First-principles data

Crystal	Space group	Case	Functional	Remark	Result	experiment
B1 ZrN	-	H_i^0 center, periodic cell with 32 atoms	PBE	-	density of states N(E) averaged over approximately E_F ± 0.4 eV 0.303 states/eV per atom	-
orthorhombic Al2Ga2Sb3As	#42	-	PBE	doubtful: the gap is so narrow that the bands may be inverted	directionally averaged hole effective mass (harmonic mean) 0.077 m_e	-
hexagonal Sn2SbBr	#187	(11-20)-oriented surface, film 4.3 angstroms in thickness	PBEsol	-	average nearest-neighbor distance 2.906 angstrom; film thickness (nucleus to nucleus) 2.252 angstrom; smallest interatomic separation 2.890 angstrom	-
rhombohedral SnPb4Se5	#166	(11-20)-oriented surface, film 8.6 angstroms in thickness	PBEsol	-	electron affinity 3.75 eV	-
monoclinic In2GeSiO7	#8	N_O center (site 1 of 5), substituted fraction x = 1/21	PBEsol	-	cell spin magnetic moment 1 μB; maximum site-projected spin moment 0.565 μB	-
NiPd	-	(100) thin film, thickness ≈ 13 Å, indexed as {111} in the underlying cubic cell, Cu substituted for the outermost Pd	vdW-DF-C09	-	workfunction 4.79 eV	-
wurtzite CdSe	#186	V_Cd^0 center, periodic cell with 36 atoms	PBEsol	doubtful	cell spin magnetic moment 0.491 μB; maximum site-projected spin moment 0.055 μB	-
trigonal Si2CGe	#156	C_Si^0 center (3-fold site), 36-atom simulation cell, with respect to the elemental phases	rev-vdW-DF2	doubtful: it includes the strain energy of another functional's geometry	formation energy E_f 4.69 eV	-
TaWMo	Fmm2	(010) surface, 11.5 Å film	PBE	-	surface energy σ 2.84 J/m2	-
orthorhombic Sn2Cu5Ag	#38	Co_Cu center (site 1 of 3), substituted fraction x = 1/20	PBEsol	-	substitution energy E_sub 0.37 eV	-
A15 Nb3Ga	Pm-3n	Si substituting for Ga, 1 in 8	PBE	-	unit-cell parameter a 5.168 angstrom; mean dopant–neighbour distance over the 12 closest atoms 2.842 angstrom; relative change in volume per atom -0.433 %	-
rhombohedral B6P	#166	V_B^0 center (next to 6 B), supercell of 28 atoms, under phosphorus-rich conditions	PBE	-	formation energy E_f 4.53 eV	-
orthorhombic ordered MoS1.5Se0.5	#44	Fe_Mo center (next to 2 S and 4 Se), substituted fraction x = 1/8	rev-vdW-DF2	-	cell spin magnetic moment 2.001 μB; maximum site-projected spin moment 1.709 μB	-
Si	-	(001)-oriented surface, 6.8-Å-thick slab passivated with hydrogen	HSE06@PBE	-	computed direct band gap 2.387 eV	bulk Si (Fd-3m): smallest direct gap 3.4 eV (300 K)
In3AlSe4	I-42m	-	PBEsol	-	volume per atom 25.6 A^3/atom	-
rhombohedral C	#166	2D sheet, 3L	r²SCAN	-	workfunction 4.34 eV	C (graphene, P63/mmc): work function 4.6 eV (monolayer)